Benchmark for La3CoGaS7 (P63)

Volume
- calculated, r²SCAN: 22.79 Å³/atom
- lab: 22.42 Å³/atom (173 K, diffraction)

Lattice constant c
- calculated, HSE06: 6.162 Å
- lab: 6.008 Å (173 K, X-ray diffraction)

Lattice constant a
- calculated, HSE06: 10.13 Å
- lab: 10.138 Å (powder XRD)